First-principles data

Na3Li2F5 [R-3m], +3% uniaxial strain along [0001] / PET-MAD-S 1.6 (machine-learned potential) / cell volume per atom: 10.7 A^3/atom
CoFeTe₂ [Imm2, orthorhombic] / DFT (PBEsol) / electronic DOS in a window of about ±0.2 eV centered on the Fermi energy: 0.894 states/eV per atom / electron spin polarization in an energy window around E_F: -8.05 % / maximum atom-resolved spin moment: 1.616 μ_B
ScB₂N₃ [Cm, monoclinic], +1.5% biaxial strain parallel to (001), zero out-of-plane strain / DFT (PBE) / mean NN distance: 1.595 Å / shortest center-to-vertex distance in the Sc coordination polyhedron: 1.997 Å / d_max from Sc to its first coordination shell: 2.123 Å
AlGaIn₂P₄ [P1, triclinic], P1-ordered, unlike-pair fraction 50% / DFT (PBE) / calculated band gap: 1.28 eV [measured: Al0.25Ga0.25In0.5P (alloy, F-43m): band gap 2.25 eV (disordered alloy, at direct-indirect crossover composition)]
CuGeSe₂ [P4mm, tetragonal] / rVV10 / electronic DOS in a window of about ±0.2 eV centered on the Fermi energy: 0.341 states/eV per atom / average v_F: 6.283 10⁵ m/s
PdNi6Cu2Sn3 [P-3m1], at 1.5 GPa / WC / electronic DOS in a window of about ±0.4 eV centered on the Fermi energy: 0.556 states/eV per atom
1T-SnSSe / DFT (PBEsol) (remark: doubtful: it includes the strain energy of another functional's geometry) / formation energy per atom: -0.38 eV per atom
TiCo [Pm3̄m, cubic] / AM05 (remark: doubtful) / isotropic aggregate V_P: 6.095 km/s / transverse wave speed c_T in a polycrystalline solid: 2.573 km/s / Θ_D (elastic): 371.9 K [measured: Debye temperature 400 K (from elastic constants, quoted from Siethoff)]
indium antimonide (InSb), ultrathin sheet / PBE+D3(BJ) (remark: doubtful: it includes the strain energy of another functional's geometry) / formation energy per atom: 0.29 eV per atom
ZrPb₂GeO₆ [Amm2, orthorhombic] / DFT (r2SCAN) (remark: without LO-TO splitting) / maximum zone-center phonon frequency (no LO-TO splitting): 752 cm⁻¹
Ti₂V₃Ge₃ [P6₃/mcm, hexagonal] / revTPSS / electronic DOS in a window of about ±0.4 eV centered on the Fermi energy: 0.802 states/eV per atom / electron spin polarization in an energy window around E_F: 14.19 % / maximum atom-resolved spin moment: 0.853 μ_B
Sn₄Pb₂Se₃Te₃ [P2/m, monoclinic], -3.6% equibiaxial strain in (001) / DFT (PBEsol) / cell volume per atom: 28.4 A^3/atom